Calculated properties

We ran PBE+D3(BJ) on ordered GaTe0.75Se0.25 in P3m1 (ε = +3% along [0001], all other strain components zero) (remark: doubtful) and found that its average electron effective mass is 0.11 m0.
When Ge5As3 in P4/mmm (58% unlike-species pairs, P4/mmm ordering) is calculated with GGA-PBE, the bulk modulus K is 71 GPa.
When C3Si in P-4m2 (+2% biaxial strain in the (001) plane, other dimensions held) is calculated with GFN1-xTB (tight binding), the calculated band gap is 2.18 eV.
We ran GGA-PBEsol on ordered In0.5Ga0.5N in Cm and found that its volume per atom is 13.3 Å3/atom.
When YScAl2O6 in Imm2 is calculated with GGA-PBEsol, the lowest zone-center optical phonon frequency (negative if imaginary) is -79.08 cm-1, the one-third of the trace of the high-frequency dielectric tensor is 4.393 and the n_avg (long-wavelength limit, mean over directions) is 2.096.
When ZnHgTe2 in R3m (+2% biaxial strain in the (0001) plane) is calculated with GGA-PBE, the volume per atom is 33.7 Å3/atom.
When ordered Ga0.25Al0.75N in P-43m (at 8 GPa) is calculated with GGA-PBEsol, the static ε_r is 8.5.
When InGaPSb in P3m1 (on the lattice of InGaAsSb) is calculated with PET-OMAD-S (machine-learned potential), the G_H is 23.57 GPa, the Young's modulus (Voigt–Reuss–Hill average) is 59.33 GPa, the elastic stiffness constant C11 is 70.23 GPa, the elastic stiffness constant C12 is 27.96 GPa, the elastic stiffness constant C13 is 19.50 GPa and the elastic stiffness constant C33 is 96.11 GPa.
We ran GGA-PBEsol on ScIn2B3N6 in P31m and found that its D_calc is 5.399 g/cm^3, its average nearest-neighbor distance ⟨d_NN⟩ is 1.699 Å, its cell length a is 5.145 Å, its lattice parameter c is 5.247 Å and its ⟨d_NN⟩ (B site, 4-fold coordination) is 1.713 Å.
When Se3MoO12 in P4 is calculated with GGA-PBEsol, the formation energy per atom is -0.63 eV per atom.
We ran PET-OMat-S (machine-learned potential) on rock salt zinc oxide and found that its volume per atom is 10.2 Å3/atom. In the lab, ZnO (P63mc) shows a volume of 11.80 Å³/atom (diffraction).
When Sc5InN6 in Cmmm is calculated with SevenNet-l3i5 (machine-learned potential), the formation energy per atom is -1.56 eV per atom.